## MgAg2ZrSe4 (space group I-4, No. 82), constrained to the MgAg2TiSe4 lattice
HSE12s results
calculated energy gap: 2.63 eV

## MnGe (space group P213, No. 198), [001] axis strained uniaxially by +1.5%
HSE06 hybrid DFT results
calculated energy gap: 0.00 eV
measured: unstrained MnGe (P213): band gap 0 eV (a metal, no gap)